Computed values

Compound	Symmetry	Case	experiment	Functional	Remark	Atomic volume [Å³/atom]
Ga2InTeSe2	No. 156	at 1 GPa	-	rev-vdW-DF2	-	27.4
MgSiO3 post-perovskite	Cmcm	at 3 GPa	MgSiO3 (Pbca) at ambient pressure: volume = 10.43 Å³/atom (diffraction)	r²SCAN	-	8.0
PbSnLa4O10	No. 10	-	-	r²SCAN	-	13.9
InAuGeSe2S2	No. 5	-0.8% uniaxial deformation along [100]	-	GGA-PBEsol	-	23.6
Au2Pt3Ti	No. 65	-	-	r2SCAN+rVV10	-	15.7
Pt7FeSi2	No. 139	-	-	MACE-MPA-0 (machine-learned potential)	-	15.4
Sc2FeRu3C2P2	Cm	-1.6% biaxial strain in the (100) plane	-	PET-MAD-S 1.6 (machine-learned potential)	-	13.0
InCuSTe	No. 160	-	-	HSE	-	26.1
Zr2IrCo	P4/mmm	-	-	PET-OMat-S (machine-learned potential)	-	17.3
C16H10HgN4S4	No. 5	-	volume = 12.51 Å³/atom (105 K, diffraction)	r2SCAN+D3(BJ)	-	12.3
Co5FeMn6	No. 71	-	-	GGA-PBEsol	-	11.0
GaN	Fmm2	-	GaN (P63mc): volume = 11.52 Å³/atom (diffraction)	r2SCAN+rVV10	doubtful: it relaxed to a cell whose proportions differ from the given one's by over 8%	13.0
NbLuSe4	No. 15	-0.5% isotropic strain within the (001) plane	-	r²SCAN	-	24.1
Al5Sb3Te3	No. 25	+1.5% isotropic strain within the (001) plane	-	PET-OMat-S+D3(BJ) (machine-learned potential)	-	30.7
C38H40Cl6N6O2S2	No. 2	-	volume = 11.05 Å³/atom (173 K, diffraction)	r2SCAN+D3(BJ)	doubtful: the cell isn't fully relaxed	10.6
Ti2BiSb3	Fmm2	+1% biaxial strain in the (001) plane	-	GGA-PBEsol	-	21.9
MoZrTi2Se8	No. 12	+1.5% isotropic strain within the (100) plane	-	r2SCAN+rVV10	-	23.1
Zn4HgCdS6	No. 156	-	-	r²SCAN	-	21.6
Cu2HgHfS3Se	Cm	-	-	r²SCAN	-	21.9
SnGe4Si7	No. 156	-	-	GFN1-xTB (tight binding)	-	23.3
L12 Pt3Hf	-	-	Pt3Hf (P63/mmc): volume = 15.83 Å³/atom (diffraction)	r²SCAN	-	16.0
MoW2SiC4	No. 156	ordered, space group P3m1, 10% unlike pairs	-	r²SCAN	-	12.0
Al4Cu2Ir	No. 65	-	-	r²SCAN	-	14.3
C4Cl4S3	No. 2	-	volume = 21.18 Å³/atom (180 K, diffraction)	HSE06+D3(BJ)	-	20.8
Mn2CaRb2Te4	No. 12	-	-	GGA-PBEsol	-	32.8
titanium diboride	No. 166	-	TiB2 (P6/mmm): volume = 8.59 Å³/atom (diffraction)	rMS-RPBEl	-	9.4
Pt4MgGa5	Cm	-1% uniaxial strain along [001]	-	GGA-PBEsol	-	16.4
plutonium diselenide	No. 129	+1% isotropic strain within the (001) plane	-	MACE-MPA-0 (machine-learned potential)	-	23.3
Ag6SeO6	No. 148	-2% isotropic strain within the (11-20) plane	-	PET-OMat-S (machine-learned potential)	-	14.2
AlTaSi	No. 11	-	-	r²SCAN	-	15.4
Sn3Ca4O10	No. 139	-	-	GGA-PBEsol	-	13.3
Al3Pt2	No. 194	-	-	GGA-PBEsol	-	17.0